Task: estimate the r²SCAN result for TaGe$_{2}$ in Fddd, #70 (remark: without LO-TO splitting).
Answer: top optical phonon 274 cm⁻¹

Q: What does HSE give for Rh3Zn in P4/mmm (remark: doubtful)?
A: The mean Fermi velocity is 4.761 10⁵ m/s.

Q: What does TM give for Au2Ag2In3Sn5 in Fmm2 (remark: doubtful: it includes the strain energy of another functional's geometry)?
A: The energy of formation is -0.08 eV per atom.

Task: estimate the PET-MAD-S 1.6 (machine-learned potential) result for H$_{4}$PbNCl$_{3}$ in R3, #146 (at 12 GPa).
Answer: volume 14.0 Å³ per atom

Experimentally, CsI3 (orthorhombic, Pnma) has a formation enthalpy of -361 kJ/mol.
Task: estimate the r²SCAN+rVV10+SOC result for CsI$_{3}$ in R$\bar{3}$m, #166.
Answer: energy of formation -1.24 eV per atom

Task: estimate the r²SCAN result for Tl$_{2}$SnPbTe$_{3}$ in Cm, #8.
Answer: mean distance from the Te site to its first shell of neighbours 3.222 Å

Task: estimate the HSE result for CaSnF$_{6}$ in C2/m, #12.
Answer: theoretical smallest direct gap 8.098 eV

Task: estimate the HSE result for Y3Ru2Ga in P4/mmm (remark: doubtful: it includes the strain energy of another functional's geometry).
Answer: energy of formation -0.55 eV per atom

Q: What does r²SCAN give for Cd$_{2}$HgSe$_{3}$ in Cc, #9?
A: The volume is 29.1 Å³ per atom.

Q: What does AM05 give for InAlN2 in I-42d (-1.5% uniaxial strain along [001])?
A: The volume is 12.7 Å³ per atom.

Task: estimate the GGA-PBEsol result for Cd$_{2}$ScBiO$_{6}$ in R3, #146 (remark: without LO-TO splitting).
Answer: top optical phonon 632 cm⁻¹

Q: What does GGA-PBEsol give for YCu$_{2}$Al$_{3}$ in P6/mmm, #191 (+4.5% shear strain between [0001] and [11-20])?
A: The lowest optical phonon at the zone centre (negative if imaginary) is 120.3 cm⁻¹.

Task: estimate the HSE result for ordered PdIn$_{0.5}$Al$_{0.5}$ in P4/mmm, #123.
Answer: bulk modulus 141 GPa

Q: What does HSE give for LaPdNiZn in R3m, #160?
A: The density of states within about 0.2 eV of the Fermi level is 0.405 states/eV per atom, the mean Fermi velocity is 5.007 10⁵ m/s, the shear modulus (Hill average) is 29.40 GPa, the Young's modulus (Hill average) is 78.73 GPa, the elastic constant C11 is 129.6 GPa and the elastic constant C12 is 65.15 GPa.

When unstrained TiCr2 (P63/mmc) is measured, the volume is 14.05 Å³/atom (diffraction).
Q: What does OFR2 give for TiCr2 in Fd-3m (-3% biaxial strain in the (001) plane)?
A: The volume is 12.6 Å³ per atom.

Q: What does HSE give for ordered Cd$_{0.75}$Zn$_{0.25}$Te in Amm2, #38 (-3% uniaxial strain along [100]) (remark: without LO-TO splitting)?
A: The top optical phonon is 162 cm⁻¹.